DFT-r2SCAN run on Ba3Bi4O12 (space group Im-3m), (211) surface finished: surface energy = 0.81 J/m2
DFT-r2SCAN run on ZnZr₈N₄ (space group I4/m, #87), Hᵢ defect finished: binding energy of one added H atom = 0.75 eV, volume that one added H atom takes up = 1.7 Å³, change of the cell's net moment with one H atom added = 0.00 μB
DFT-HSE06 run on TiAs₂O₇ (space group C2/c, #15) finished: theoretical band gap = 4.58 eV
r2SCAN+rVV10 run on Ba₂Ag(PO₄)₂ (space group C2/m, #12) finished: elongation of the equilibrium shape = 1.18, flatness of the equilibrium shape = 1.208, share of the equilibrium shape on its main form of face = 36 %, mean surface energy of the equilibrium shape = 0.59 J/m², formation energy of a 5 nm particle = -2.537 eV per atom, sphericity of the equilibrium shape = 0.87
r2SCAN+U run on LTO La₂NiO₄, Bᵢ defect (remark: with the framework broken) finished: binding energy of one added B atom = -2.55 eV
r2SCAN, against HSE06's band edges run on Ag2HfTeO6 (space group R3), Lu on Hf's site finished: defect's acceptor level, above the valence-band top = 1.05 eV, defect's deepest level, from the nearer band edge = 1.05 eV
DFT-r2SCAN run on PdCrSbO6 (space group P42nm) finished: bulk modulus = 223 GPa
r2SCAN (on a learned potential's structures, which DFT didn't relax again where its forces were small, with any size correction from that potential's own relaxations) run on AgPtO₂ (space group P2/m, #10) finished: migration barrier for interstitial Cu along the easiest path = 0.304 eV
DFT-r2SCAN run on HoVO4 (space group I41/amd) finished: volume = 13.1 Å³/atom; vs experimental value: volume = 13.30 Å³/atom (diffraction)
the study of a defect (r2SCAN, against HSE06's band edges) run on Ag₂Al₂Se₃S (space group C2, #5), P_S defect finished: defect's formation energy in mid-gap, under the growth that favours it = 0.92 eV, defect's formation energy in mid-gap on its cheapest site, under the growth that favours it = 0.92 eV
QSGW run on wurtsalt ZnZrN₂ (space group P3m1, #156) finished: theoretical band gap = 3.68 eV
r2SCAN+rVV10 run on Ni₃B (110) (space group Pnma, #62), spin-paired calculation finished: work function = 5.28 eV